Q: What does SevenNet-l3i5 (machine-learned potential) give for a Ga(In)[0] center (site 1 of 2) in In2Ga3N5 (space group R3m, rhombohedral) (30-atom cell, from the pure elements)?
A: The defect formation enthalpy ΔHf is -1.37 eV.

When HfGe2 (Cmcm) is measured, a = 3.793 Å (polycrystal, powder X-ray diffraction, on the paper's own axes).
Task: estimate the PBEsol result for C49 HfGe2.
Answer: unit-cell parameter a 3.784 angstrom, b-axis lattice constant 14.73 angstrom, c 3.760 angstrom, mass density 10.26 g/cm³, mean distance to the closest neighbouring atom 2.672 angstrom and min. internuclear distance 2.609 angstrom

Task: estimate the PBEsol result for the (11-20) surface of HfMoN2 (space group P-6m2) (5.4 Å film).
Answer: mean distance to the closest neighbouring atom 2.090 angstrom, film thickness (nucleus to nucleus) 4.359 angstrom and min. internuclear distance 2.005 angstrom

Task: estimate the PBEsol result for Al2SnO5 (space group Cmcm).
Answer: θD from the mean sound velocity 617.5 K

Task: estimate the PBE result for the (11-20) facet of Al2PAs (space group R3m, rhombohedral) (9.9 Å film).
Answer: conduction band minimum below the vacuum level 4.67 eV

Q: What does PBE+D3(BJ) give for a two-dimensional (2D) nanosheet of Bi2Te2S (space group R-3m, rhombohedral) (3 layers)?
A: The effective mass of electrons is 0.08 m₀.

Task: estimate the r2SCAN+rVV10 result for a two-dimensional (2D) nanosheet of AlGa2N3 (space group Fmm2, orthorhombic) (3 layers).
Answer: cleavage energy 0.45 J/m2

In experiments on LiNbO3 (R3c), the electron affinity is 1.5 eV.
Q: What does WC give for the (11-20) surface of ferroelectric LiNbO3 (space group R3c) (7.8 Å film)?
A: The conduction band minimum below the vacuum level is 4.19 eV.